Calculated properties

DSH predicts that Xe [#225] (at 2 GPa) has a calculated VBM–CBM gap of 9.5 eV. Measurements on Xe (fcc, Fm-3m) at ambient pressure find a band gap of 9.3 eV.
PBEsol+DMFT gives HfTiMoPd [#99] a calculated VBM–CBM gap of 0.0 eV.
HSE06 gives WNi₅Al₄ [#123] (+3% biaxial strain in the (001) plane) a near-Fermi-level density of states (DOS, window half-width ≈ 0.2 eV) of 0.423 states/eV per atom and a mean in-plane normal stress in the tension-positive convention of 3.814 GPa.
HSE06 gives hexagonal diamond Si [P63/mmc] (+2.25% shear strain between [11-20] and [0001]) a calculated VBM–CBM gap of 0.9 eV. Experiment gives unstrained Si (4-layer polytype, P63/mmc) a band gap of 1.2 eV (optical transmission).
LDA gives Cs₂Ag₂HfS₄ [#21] an electron effective mass m* of 0.35 m_0.
mBEEF gives HfIr₅Al₄ [#123] a formation energy from the elements of -1.1 eV per atom.
PET-OMAD-S (machine-learned potential) predicts that 2H-AgAlO₂ has a V/N of 11 Å³/atom. In experiments on it, the volume is 11.09 Å³/atom (diffraction).
GGA-PBEsol predicts that SrLaPSe [#160] has a Debye temperature (elastic) of 291.6 K.
r2SCAN+D3(BJ) predicts that In₃GaAs₃Sb [#8] has a formation energy from the elements of -0.3 eV per atom.
SOGGA predicts that Zr3Ir4Ge4 [Immm] (remark: doubtful: it includes the strain energy of another functional's geometry) has a formation energy from the elements of -0.8 eV per atom.
HSE06 predicts that Ga4Al2As3Sb3 [P3m1] (+1.5% biaxial strain in the (0001) plane) has a calculated VBM–CBM gap of 0.3 eV.
GGA-PBEsol gives Ta8Sn [I4/mmm] a calculated VBM–CBM gap of 0.0 eV.
GGA-PBEsol predicts that Co₄Ru₅ [#139] (+2% uniaxial strain along [110], other dimensions held) has a near-Fermi-level density of states (DOS, window half-width ≈ 0.2 eV) of 1.265 states/eV per atom, a strain energy of 6.840 meV/atom and a uniaxial stress (tension positive) of 9.238 GPa.
r²SCAN predicts that Bi₃SbS₂Te₄ [#160] (remark: doubtful: it includes the strain energy of another functional's geometry) has a formation energy from the elements of -0.3 eV per atom.
LDA predicts that CH₃Cl₃Sn [#62] (at 6 GPa) has a hole effective mass mh* harmonically averaged over directions of 1.306 m_0.
MACE-MPA-0 (machine-learned potential) predicts that Cu₂GaFeO₄ [#187] has a V/N of 12 Å³/atom.
GGA-PBEsol gives In6GaSb7 [R3] a single-crystal elastic constant C44 of 19.02 GPa, a Poisson's ratio from the Hill-averaged bulk and shear moduli of 0.289, an estimated Vickers hardness (empirical correlation) of 3.246 GPa, a polycrystalline longitudinal elastic wave velocity vl of 3.577 km/s, an aggregate shear-wave velocity VS of 1.947 km/s and a Debye temperature (elastic) of 200.2 K.
GGA-PBEsol gives Cr₂W₅ [#12] (-1.2% biaxial strain in the (010) plane) a V/N of 14 Å³/atom.
PET-OMat-S (machine-learned potential) predicts that Pd₆Se [#166] (-1% uniaxial strain along [1-100]) has a V/N of 16 Å³/atom.
r²SCAN predicts that ordered SnSe₀.₄Te₀.₆ [#71] has a D_calc of 6.216 g/cm3, an avg. NN distance rNN of 3.062 Å, a lattice parameter a of 4.402 Å, a unit-cell parameter b of 6.257 Å, a c of 22.00 Å and a ⟨d⟩ from the Sn site to its 6 NNs of 3.119 Å.
r²SCAN gives Ti₂TaVN₂ [#99] a lattice parameter a of 3.096 Å, a c of 7.473 Å, a D_calc of 8.245 g/cm3, an avg. NN distance rNN of 2.012 Å, a shortest center-to-vertex distance in the Ta coordination polyhedron of 2.091 Å and a maximum first-shell Ta–neighbour separation r_max of 2.091 Å.
GGA-PBEsol gives A15 V3Ge [Pm-3n] a V/N of 13 Å³/atom. As measured, it has a volume of 13.65 Å³/atom (diffraction).
rVV10 gives Ta2SnS6 [C2/m] a lattice parameter a of 16.00 Å, a unit-cell parameter b of 3.549 Å, a c of 7.600 Å, a D_calc of 5.257 g/cm3 and an avg. NN distance rNN of 2.449 Å.
r²SCAN predicts that K₃RbPbP₂ [#160] has a near-Fermi-level density of states (DOS, window half-width ≈ 0.2 eV) of 1.046 states/eV per atom.